{"compound": "MnFeAs", "space_group": "No. 129", "system": "under uniaxial strain of +3% in the [110] direction", "method": "DFT-PBE", "density of states within about 0.4 eV of the Fermi energy [states/eV per atom]": 0.736, "largest atomic spin magnetic moment [μB]": 3.343, "energy difference ΔE with respect to the unstrained lattice [meV per atom]": 7.005, "σ (uniaxial, tension positive) [GPa]": 4.923, "experiment": "unstrained MnFeAs (P4/nmm): ordered moment = 3.6 μB (for Mn, neutron diffraction)"}
{"compound": "HfWO5", "space_group": "No. 38", "method": "PET-OMat-S (machine-learned potential)", "volume [Å³/atom]": 14.6}
{"compound": "Al6Sb5As", "space_group": "No. 6", "system": "under uniaxial strain of -3% in the [100] direction", "method": "DFT-PBEsol", "longest Al–neighbour distance in the first coordination sphere [Å]": 2.677, "avg. transverse strain ε_T [%]": 0.812}
{"compound": "Ba3AsPO8", "space_group": "No. 160", "system": "under uniaxial strain of +4.5% in the [0001] direction", "method": "WC", "theoretical VBM–CBM gap [eV]": 4.29}
{"compound": "PtNi3Ge4", "space_group": "No. 6", "method": "PET-OMat-S (machine-learned potential)", "enthalpy of formation [eV atom⁻¹]": -0.33}
{"compound": "HgZnSeTe", "space_group": "No. 156", "system": "biaxially strained by +3% in the (11-20) plane, cell otherwise fixed", "method": "Stillinger-Weber (force field)", "energy difference ΔE with respect to the unstrained lattice [meV per atom]": 18.82, "average in-plane stress (σ_xx + σ_yy)/2 (tensile > 0) [GPa]": 3.400}
{"compound": "W3GeSi5", "space_group": "Imm2", "method": "DFT-PBE", "volume [Å³/atom]": 14.0}
{"compound": "Ga2TeSe", "space_group": "No. 164", "method": "r²SCAN+D3(BJ)", "directional harmonic mean hole mass ⟨1/m_h*⟩⁻¹ [m_0]": 0.203}
{"compound": "WMoS3Se", "space_group": "No. 156", "system": "biaxially strained by +0.5% in the (0001) plane", "method": "DFT-PBEsol", "theoretical VBM–CBM gap [eV]": 0.71}
{"compound": "Ga2TeS", "space_group": "No. 187", "system": "biaxially strained by +1.5% in the (0001) plane", "method": "PBE+D3(BJ)", "strain along the (0001) plane normal [%]": -1.247}
{"compound": "Y3InN4", "space_group": "No. 166", "system": "biaxially strained by +2.4% in the (0001) plane", "method": "PET-OMat-S+D3(BJ) (machine-learned potential)", "energy difference ΔE with respect to the unstrained lattice [meV per atom]": 17.51, "average in-plane stress (σ_xx + σ_yy)/2 (tensile > 0) [GPa]": 8.057}
{"compound": "Al2GaAs3", "space_group": "I-4m2", "system": "+2% biaxial strain in the (110) plane", "method": "DFT (LDA)", "volume [Å³/atom]": 22.8}
{"compound": "2H-ZnS", "system": "biaxially strained by -3.6% in the (11-20) plane", "method": "DFT-PBEsol", "theoretical VBM–CBM gap [eV]": 2.05, "experiment": "unstrained ZnS (2H, P63mc): band gap = 3.91 eV (2 K, gap at Gamma)"}
{"compound": "CdS", "space_group": "No. 186", "system": "lattice parameters set to CdSe values", "method": "DFT (LDA)", "remark": "without LO-TO splitting", "highest Γ-point phonon frequency [cm⁻¹]": 253, "experiment": "CdS (F-43m): highest zone-centre phonon = 246 cm⁻¹ (film, 4.1 nm, 100 K, in situ resonant Raman)"}
{"compound": "Lu2MnGa8", "space_group": "No. 123", "method": "DFT-PBE", "volume [Å³/atom]": 18.1}
{"compound": "SnSi7", "space_group": "No. 215", "method": "DFT-r2SCAN", "volume [Å³/atom]": 21.7}